DFT results

We ran r²SCAN on HfZrRu2 (space group Fm-3m) and found that its bulk modulus is 202 GPa.

We ran r²SCAN on Cu3La4Si3I (space group P-6m2, No. 187) (remark: the magnetic order is undecided) and found that its largest atomic moment is 0.10 μB, its magnetisation is 0.05 T and its size of the spin polarisation at Fermi level is 29 %.

We ran r²SCAN on Tc2WTi (space group Fm-3m, No. 225) and found that its volume is 14.9 Å³ per atom.

We ran GGA-PBEsol on Ta3AuC2Sb (space group P21/m) and found that its formation energy is -0.49 eV per atom.

When Bi2Y3O (space group P4/nmm, No. 129) is calculated with r²SCAN, the formation energy is -1.80 eV per atom.

We ran HSE on GdLiGeSiN4 (space group I-4, No. 82) and found that its volume is 11.5 Å³ per atom.

When the CuPd2B (010) surface (space group Cmcm, No. 63) is calculated with r²SCAN, the work function is 5.38 eV.

When the rock-salt manganese mononitride (210) surface (space group Fm-3m, No. 225) is calculated with r²SCAN, the surface energy is 1.49 J/m².

We ran r²SCAN on the Pt3Th3Sb4 (111) surface (space group I-43d, No. 220) (remark: may be polar) and found that its surface energy is 1.36 J/m².

We ran r²SCAN on Sc2GeS (space group R-3m, No. 166) and found that its formation energy is -1.52 eV per atom.

When Ca3Sc2Ge3O12 (space group Ia-3d) is calculated with r²SCAN, the formation energy is -2.93 eV per atom.

When MgB2S4 (space group P42/m) is calculated with HSE, the calculated least direct gap is 3.76 eV.

We ran r²SCAN on Na3Fe6Co18SiP14 (space group Cmm2) and found that its formation energy is -0.40 eV per atom.

We ran the study of a defect in HSE06 (with r2SCAN's lattice and size correction) on F_{O} in alpha-strontium metasilicate and found that its dopant donor level below the conduction-band bottom, by HSE06 is 1.54 eV, its defect's acceptor level by HSE06, above the valence-band top is 4.88 eV and its defect's deepest level by HSE06, from the nearer band edge is 1.54 eV.

When the (110) surface of Li20Sr10GeSi8O36(O2)2 (space group P1) is calculated with r²SCAN, the surface energy is 1.00 J/m².

We ran r2SCANh on TcAl15Y8N24 (space group P1, No. 1) and found that its formation energy is -1.55 eV per atom.

When AlLaCaO4 (space group I4mm, No. 107) is calculated with r²SCAN, the magnetic moment is 0.00 μB per atom.

We ran r2SCAN+rVV10 on the cubic strontium titanium oxide (110) surface and found that its ionization energy is 6.38 eV. Experiment gives SrTiO3 (cubic perovskite, Pm-3m) an ionisation energy of 7.5 eV ((001) face, photoelectron spectroscopy).

When AlVO4 (aluminum orthovanadate) (space group I-43d, No. 220) is calculated with r2SCAN, with faces that a learned potential relaxed and DFT didn't, the formation energy of a 5 nm particle, from slabs that a learned potential relaxed and DFT didn't is -2.689 eV per atom.

When ZrSnB2O6 (space group R-3, No. 148) is calculated with r²SCAN, the bulk modulus is 114 GPa.

We ran r²SCAN on LiTlBaMgCrO12AsP (space group P-3, No. 147) and found that its shear modulus is 28 GPa and its Young's modulus is 71 GPa.

We ran r²SCAN on the Hf15NiO32 (1-31) surface (space group P1, No. 1) (no spin) (remark: may be polar) and found that its surface energy is 1.42 J/m².

We ran r²SCAN on Ba3KSiS3 (space group I-43m, No. 217) and found that its calculated band gap is 1.56 eV.

We ran r²SCAN on V_{Ni}^{0} in Ni3Sc (space group P-4m2, No. 115) (Ni-rich) and found that its formation energy is 1.14 eV.

When HfCa4N4 (space group Cmcm, No. 63) is calculated with r²SCAN, the formation energy is -1.19 eV per atom.

We ran r2SCAN+D4 on Sc4Hf5Ge8Se24 (space group Cm) and found that its magnetic moment is 0.00 μB per atom.

We ran r²SCAN on Ru3Y5 (space group P4/ncc, No. 130) and found that its bulk modulus is 82 GPa.

We ran r²SCAN on Mn5Ge3 (space group P63/mcm, No. 193) and found that its lowest plasma frequency of any direction is 2.71 eV, its highest plasma frequency of any direction is 3.44 eV, its plasma frequency along a is 2.71 eV, its plasma frequency along b is 2.71 eV, its plasma frequency along c is 3.44 eV and its root-mean-square Fermi velocity is 3.32 10⁵ m/s.

When AlScSrO4 (space group Pnma, No. 62) is calculated with HSE06, of the electrons alone, at long wavelengths, the birefringence is 0.039 and the refractive index is 1.917.

When SnAs2O7 (space group P21, No. 4) is calculated with r²SCAN, the volume is 14.8 Å³ per atom.

When MgGaAlTe2Se2 (space group C2) is calculated with the study of doping limits (r2SCAN+rVV10, against HSE06's band edges), the p-type doping limit above the valence-band top is 0.77 eV, the n-type doping limit below the conduction-band bottom is 1.01 eV and the lower doping limit is 0.77 eV.

We ran r2SCANh on PtGe15O32 (space group C2, No. 5) and found that its calculated band gap is 3.40 eV.